Computed values

| Compound | Space group | Case | Functional | Remark | Result | experiment |
|---|---|---|---|---|---|---|
| BaLaSn2O6 | No. 225 | - | DFT (PBEsol) | doubtful: the average over energy may be far from the value at the Fermi level itself, and can even change the other way | electronic DOS in a window of about ±0.2 eV centered on the Fermi energy 1.936 states/eV per atom | - |
| ZrNiCdAl | No. 187 | - | hybrid DFT (HSE06) | - | electronic DOS in a window of about ±0.2 eV centered on the Fermi energy 0.311 states/eV per atom | - |
| 3R-niobium disulphide | - | shear strain of +3% between the [11-20] and [0001] directions | r²SCAN+D3(BJ)-ATM | - | electronic DOS in a window of about ±0.2 eV centered on the Fermi energy 0.924 states/eV per atom; ⟨vF⟩ 2.170 10⁵ m/s; energy difference ΔE with respect to the unstrained lattice 0.509 meV atom⁻¹; stress in shear 0.278 GPa | - |
| TiZr3Ga2 | Fmm2 | - | TASK | - | electronic DOS in a window of about ±0.2 eV centered on the Fermi energy 0.857 states/eV per atom | - |
| WAg2Ni | No. 123 | - | DFT (LDA) | - | electronic DOS in a window of about ±0.2 eV centered on the Fermi energy 1.235 states/eV per atom; ⟨vF⟩ 2.734 10⁵ m/s | - |
| BaLaCuO4 | No. 107 | under biaxial strain of +2% in the (001) plane | DFT (LDA) | - | electronic DOS in a window of about ±0.2 eV centered on the Fermi energy 0.246 states/eV per atom | - |
| L12 Ni3Fe | Pm-3m | -3% uniaxial strain along [110], other dimensions held | DFT (r2SCAN) | - | electronic DOS in a window of about ±0.2 eV centered on the Fermi energy 0.575 states/eV per atom; ⟨vF⟩ 3.904 10⁵ m/s; spin polarisation near the Fermi level -56.25 %; maximum atom-resolved spin moment 3.171 μB; energy difference ΔE with respect to the unstrained lattice 13.06 meV atom⁻¹; stress along the uniaxial loading direction (positive for tension) -13.38 GPa | unstrained Ni3Fe (Pm-3m): ordered moment 2.75 μB (for Fe, neutron diffraction) |
| Ni2AuIn | No. 123 | at the lattice parameters of Pd2AuIn | DFT (r2SCAN) | - | electronic DOS in a window of about ±0.2 eV centered on the Fermi energy 0.447 states/eV per atom; maximum atom-resolved spin moment 0.000 μB; direction-averaged Drude plasma frequency 2.947 eV; ab-plane unscreened plasma frequency 2.635 eV; unscreened plasma frequency along c 3.490 eV; ρ × λ (directional average) 28.05 10⁻¹⁶ Ω m² | - |
| TiNbC2 | No. 187 | - | DFT (LDA) | - | electronic DOS in a window of about ±0.2 eV centered on the Fermi energy 0.289 states/eV per atom; ⟨vF⟩ 5.877 10⁵ m/s; Voigt–Reuss–Hill shear modulus 80.88 GPa; VRH-averaged elastic modulus E 218.3 GPa; Hill-averaged Poisson ratio 0.349 | - |
| Ni2Al | I4/mcm | at 8 GPa | r²SCAN+SOC | - | electronic DOS in a window of about ±0.2 eV centered on the Fermi energy 0.557 states/eV per atom | - |
| MgZr3Pt2AgAl2 | No. 38 | - | DFT (PBEsol) | - | electronic DOS in a window of about ±0.2 eV centered on the Fermi energy 0.420 states/eV per atom; Voigt–Reuss–Hill shear modulus 57.34 GPa; VRH-averaged elastic modulus E 151.2 GPa; Hill-averaged Poisson ratio 0.318; longitudinal sound speed in the polycrystalline material 4.978 km s⁻¹; aggregate shear-wave velocity VS 2.571 km s⁻¹ | - |
| Au3Si | Cmmm | - | DFT (PBEsol) | - | electronic DOS in a window of about ±0.2 eV centered on the Fermi energy 0.430 states/eV per atom; ⟨vF⟩ 7.359 10⁵ m/s; direction-averaged Drude plasma frequency 6.993 eV; ρ × λ (directional average) 8.931 10⁻¹⁶ Ω m² | - |
| CrB-type YGe | No. 63 | - | DFT (PBEsol) | - | electronic DOS in a window of about ±0.2 eV centered on the Fermi energy 0.492 states/eV per atom; ⟨vF⟩ 4.653 10⁵ m/s; direction-averaged Drude plasma frequency 3.774 eV; ρ × λ (directional average) 17.84 10⁻¹⁶ Ω m² | - |
| LiRuAs | No. 189 | - | DFT (r2SCAN) | - | electronic DOS in a window of about ±0.2 eV centered on the Fermi energy 0.299 states/eV per atom | - |
| Ru5Ni | No. 187 | 20 GPa | hybrid DFT (HSE06) | - | electronic DOS in a window of about ±0.2 eV centered on the Fermi energy 0.636 states/eV per atom | - |
| ScNbFe4 | No. 216 | - | WC | - | electronic DOS in a window of about ±0.2 eV centered on the Fermi energy 0.891 states/eV per atom; spin polarisation near the Fermi level -11.26 %; maximum atom-resolved spin moment 1.827 μB | - |